Computed values

PET-MAD-S 1.6 (machine-learned potential) run on YScC (No. 10) finished: volume = 20.5 Å³/atom
HSE06 hybrid DFT run on 4H-germanium finished: volume = 22.9 Å³/atom; vs measured: Ge (Fd-3m): volume 22.63 Å³/atom (diffraction)
r²SCAN+rVV10 run on Mg3GaO (No. 221) finished: volume = 15.1 Å³/atom
GGA-PBEsol run on YFe2Ga2C (P4/mmm), -1.5% biaxial strain in the (001) plane finished: volume = 12.9 Å³/atom
GFN1-xTB (tight binding) run on InGaAl2P4 (No. 38), +1% biaxial strain in the (001) plane finished: volume = 22.9 Å³/atom
DFT-LDA run on VWP2 (No. 26) finished: volume = 13.4 Å³/atom
BEEF-vdW run on BaSrGa4S4Se4 (No. 21), at 4 GPa finished: volume = 24.9 Å³/atom
HISS run on Cu2CdSnSSe3 (No. 8), +2% uniaxial strain along [010] finished: volume = 23.8 Å³/atom
PBEsol+D3(BJ) run on Rb2PdH6 (Fm-3m), at 3 GPa finished: volume = 13.8 Å³/atom
GGA-PBEsol run on LaPdMnGe2 (No. 22) finished: volume = 18.7 Å³/atom
GGA-PBEsol run on AgMg2AlSe4 (No. 121) finished: volume = 25.1 Å³/atom
HSE12 run on MgTaZn2 (No. 225) finished: volume = 16.4 Å³/atom
r²SCAN+D3(BJ)-ATM run on In3Al2Sb2As3 (No. 160), +2% uniaxial strain along [1-100] finished: volume = 28.7 Å³/atom
MACE-MPA-0+D3(BJ) (machine-learned potential) run on ordered Cd0.6Hg0.4Se (No. 119) finished: volume = 29.3 Å³/atom
GGA-PBEsol run on barium metatantalate (No. 162), -1.5% biaxial strain in the (11-20) plane finished: volume = 15.1 Å³/atom
HSEsol run on rock salt zirconium nitride (No. 225), +2.4% uniaxial strain along [001] finished: volume = 11.9 Å³/atom; vs measured: unstrained ZrN (Fm-3m): volume 11.99 Å³/atom (diffraction)